Crystal; Space group; Functional; ΔEf [eV per atom]; lab value
wurtzite BeTe; P63mc; r2SCAN+rVV10; -0.46; -
GaCo; P3̄1m, no. 162; DFT-r2SCAN; -0.16; GaCo (B2, Pm-3m): formation enthalpy -71 kJ/mol
SbTe; P3̄m1, no. 164; optB86b-vdW; -0.10; -
sulvanite NbCu₃Te₄; P4̄3m, no. 215; DFT-r2SCAN; -0.36; -
orthorhombic CuTe; -; rev-vdW-DF2; -0.04; formation enthalpy -23.6 kJ/mol, or -0.1223 eV/atom (powder, 298 K, emf)
Po₃Se₄; P2/c, no. 13; r2SCAN+rVV10; 0.01; -
GaBe₂LiTe₄; I4̄2m, no. 121; HSEsol; -0.58; -
MgNa₂SiS₄; I4̄2m, no. 121; r2SCAN+rVV10; -1.28; -